Simulation summary

compound & symmetry & theory & electrical resistivity at 300 K [uOhm cm] & measured \\
\hline
tetragonal diplatinum silicide & - & r²SCAN & 4.2 & Pt2Si (I4/mmm): resistivity = 35.2 μΩ cm (film, 295 K, four-point probe) \\
LiMgPt$_2$ & Fm$\bar{3}$m & r²SCAN & 3.4 & - \\